La2TiO5 (Pnma) was studied in r2SCAN, where its atomic volume equals 15 Å³ per atom. Measurements on it find a volume of 15.32 Å³/atom (diffraction).
Co2NiSi (F-43m, #216) was studied in r2SCAN, where its atomic volume equals 11 Å³ per atom.
Within PBE, Cs2NiCl4 (I4/mmm) is found to have an atomic volume of 31 Å³ per atom.
Within r2SCAN+rVV10, AuLuSe2 (R-3m, #166) is found to have an atomic volume of 28 Å³ per atom.
Ca2NbO6Rh (P2_1/m, #11) was studied in r2SCAN, where its atomic volume equals 12 Å³ per atom.
BeCl4Na2 (Fddd, #70) was studied in r2SCAN, where its atomic volume equals 23 Å³ per atom.
Within r2SCAN, AsFeK (P4/nmm, #129) is found to have an atomic volume of 23 Å³ per atom.
Ba2K2O12W3 (P1, #1) was studied in r2SCAN, where its atomic volume equals 21 Å³ per atom.
AlPSeZn (Pmc2_1, #26) was studied in r2SCAN, where its atomic volume equals 22 Å³ per atom.
Within PBE, Cs3MnTe3 (P6_3/m, #176) is found to have an atomic volume of 57 Å³ per atom.
Ba2NiUO6 (Fm-3m) was studied in r2SCAN+U, where its atomic volume equals 15 Å³ per atom.
Within r2SCAN, B2Co2U (I4/mmm, #139) is found to have an atomic volume of 12 Å³ per atom.
Within r2SCAN+D4, BiIrBr (P-3m1) is found to have an atomic volume of 27 Å³ per atom.
Within r2SCAN+rVV10, Cu2Te2Tl (I4/mmm, #139) is found to have an atomic volume of 24 Å³ per atom.
F30MgV4Zr5 (P-1, #2) was studied in r2SCAN+U, where its atomic volume equals 16 Å³ per atom.
Within r2SCAN, RbKFe2S4 (C2) is found to have an atomic volume of 26 Å³ per atom.